First-principles data

When KPrTe4 (P4/nbm) is measured, the volume is 34.89 Å³/atom (diffraction). We ran SevenNet-l3i5 (machine-learned potential) on KPrTe₄ (P4/nbm, #125) and found that its volume per atom is 37 Å3/atom.
We ran r2SCAN+D3(BJ) on Cd₂HgS₂Se (Imm2, #44) and found that its volume per atom is 26 Å3/atom.